[PET-OMat-S (machine-learned potential)] TaTi₂Si₃C₆ (P3m1): lowest zone-centre optic mode frequency (negative when imaginary) = 55.00 cm^-1
[r2SCAN] SiGe₁₁ (C222): electron effective mass m* = 0.12 m_0
[LDA+SOC] diiron silicide (P3̄m1): N(E) within ~0.2 eV of E_F = 0.693 states/eV per atom, maximum local spin moment = 2.390 μ_B, maximum magnitude of the site-projected orbital moment = 0.049 μ_B
[r2SCAN] rhombohedral indium(II) selenide, uniaxial [11̄00] strain of +2%: theoretical VBM–CBM gap = 0.73 eV; vs experiment: unstrained InSe (γ, R3m): band gap = 1.26 eV (single crystal, 300 K, direct)
[PET-OMAD-S (machine-learned potential)] intermetallic NbMoRuIr₅ (Pmm2): bulk modulus B_0 = 310 GPa
[PBEsol] intermetallic YAgAl (P6̄2m): theoretical VBM–CBM gap = 0.00 eV
[HSE06] barium magnesium tetrafluoride (Cmcm), uniaxial [010] strain of +2%: theoretical VBM–CBM gap = 9.08 eV; vs experiment: unstrained BaMgF4 (Cmc21): optical gap = 9.5 eV (absorption onset from transmission and excitation spectra)
[PET-OMat-S (machine-learned potential)] Co8Cu (I4/mmm) (remark: without LO-TO splitting): top zone-centre optical mode = 259 cm^-1